First-principles data

IrBiO4 (space group C2/c) by GGA-PBEsol => E_form -1.0 eV/atom
Fe2PtAlC (space group P4/mmm) by LDA (remark: doubtful) => shear sound speed (polycrystalline) 2.897 km/s, Debye characteristic temperature from elastic data 434.5 K
SrAuPb2Ge (space group I4mm) by GGA-PBEsol => mean density of states in a window of roughly ±0.2 eV centred on EF 0.401 states/eV per atom
CuBGe4N4 (space group P-43m) by GGA-PBEsol => calculated band gap 0.6 eV
Cs2ZnGeSe4 (space group P4/nbm) by HSE06 => calculated minimum direct band gap 2.555 eV
ZnPtO3 (space group Cmmm) by TPSS (remark: doubtful: it includes the strain energy of another functional's geometry) => E_form -0.8 eV/atom
B1 zinc selenide by PET-MAD-S 1.6 (machine-learned potential) => E_form -0.5 eV/atom; vs experimental value: ZnSe (α, F-43m): formation enthalpy = -170.5 kJ/mol, or -0.8836 eV/atom (298.15 K, third-law evaluation, transpiration vapour pressure)
Y6Cu4AgAu (space group I4/mmm) by r²SCAN => atomic volume 22 Å³ per atom
HfCoGa2 (space group Cmcm) by r2SCAN+rVV10 => mean density of states in a window of roughly ±0.2 eV centred on EF 0.417 states/eV per atom
La2ScGaO6 (space group C2/m) by LDA => calculated band gap 3.9 eV
HfCuSi (space group Pnma) by rSCAN => calculated band gap 0.0 eV
Hf4TiTa (space group Amm2) by WC => mean density of states in a window of roughly ±0.2 eV centred on EF 1.725 states/eV per atom
Sr2PdGa3 (space group Fmmm) by r²SCAN => D_calc 5.379 g cm⁻³, average nearest-neighbor distance 2.775 angstrom, unit-cell parameter a 8.844 angstrom, b-axis length 9.210 angstrom, c lattice constant 14.88 angstrom, minimum nearest-neighbour distance for Pd 2.509 angstrom
Cu3GaS6 (space group Cmmm) by r²SCAN (remark: doubtful: it relaxed to a cell whose proportions differ from the given one's by over 8%) => atomic volume 18 Å³ per atom
UIr2Ge2 (space group I4/mmm) by LDA (remark: not the ground state) => mean density of states in a window of roughly ±0.2 eV centred on EF 1.938 states/eV per atom, spin polarization around the Fermi energy 70.03 %, highest spin magnetic moment among all atomic sites 1.794 μ_B
BaTa2S6 (space group C2/m) by HSE06 => calculated minimum direct band gap 2.173 eV, directionally averaged hole effective mass (harmonic mean) 0.592 m_e
In (indium) (space group R-3m) by SOGGA => atomic volume 25 Å³ per atom; vs experimental value: In (I4/mmm): volume = 26.14 Å³/atom (diffraction)
K2GaH5 (space group P4/mmm) by r²SCAN => Debye characteristic temperature from elastic data 361.6 K
Ir2Pt2Ni3Al7 (space group P4/mmm) by GGA-PBEsol => atomic volume 13 Å³ per atom
Rh (rhodium), (110)-plane biaxial strain: -1% by GGA-PBEsol => mean density of states in a window of roughly ±0.2 eV centred on EF 1.269 states/eV per atom, average Fermi velocity 6.242 10⁵ m/s, strain energy 5.456 meV atom⁻¹, mean in-plane stress (negative in compression) -6.526 GPa
NpAsS (space group P4/nmm), (001)-plane biaxial strain: +1% by GGA-PBEsol => unit-cell parameter a 3.835 angstrom, c lattice constant 7.903 angstrom, D_calc 9.829 g cm⁻³, average nearest-neighbor distance 2.722 angstrom, smallest first-neighbour distance of sulfur 2.728 angstrom, distance from sulfur to the furthest atom in its first coordination sphere 2.761 angstrom; vs experimental value: unstrained NpAsS (ZrSiS type, P4/nmm): a = 3.883, c = 8.344 Å
ZrTiTa2V4Ge4 (space group Pmm2) by GGA-PBEsol => E_form -0.6 eV/atom
TaNiPt (space group C2/m) by BLYP => calculated band gap 0.0 eV
TaFeTe2 (space group P3m1), spins up-up-down by HSEsol => highest spin magnetic moment among all atomic sites 2.534 μ_B
ZrVCu2Ga4 (space group P4mm), +1.5% axial strain in the [100] direction by HSE06 => calculated band gap 0.0 eV
C20H17ClN2O4 (space group P1), pressurized to 1.5 GPa by PET-OMat-S+D3(BJ) (machine-learned potential) => atomic volume 9 Å³ per atom; vs experimental value: C20H17ClN2O4 (P1) at ambient pressure: volume = 10.29 Å³/atom (296 K, diffraction)
Li2BaSiSe4 (space group I-42m) by PBEsol+D3 => E_form -1.3 eV/atom
TaNb2Mo3 (space group I4/mmm), I4/mmm ordering, 56% unlike pairs by r2SCAN+SOC (remark: doubtful: it includes the strain energy of another functional's geometry) => E_form -0.2 eV/atom
Ni6In2SnSb (space group Pmm2) by GGA-PBEsol => calculated band gap 0.0 eV
BaRhO6I (space group P312), pressurized to 5 GPa by CHGNet 0.3.0 (machine-learned potential) => atomic volume 15 Å³ per atom
C18H8N4O2 (space group C2/m), pressurized to 1 GPa by rVV10 => atomic volume 9 Å³ per atom; vs experimental value: C18H8N4O2 (C2/m) at ambient pressure: volume = 10.04 Å³/atom (296 K, diffraction)
Ir3PtPd3Al (space group C2/c) by PET-OMat-S (machine-learned potential) (remark: without LO-TO splitting) => highest Γ-point phonon frequency 267 cm^-1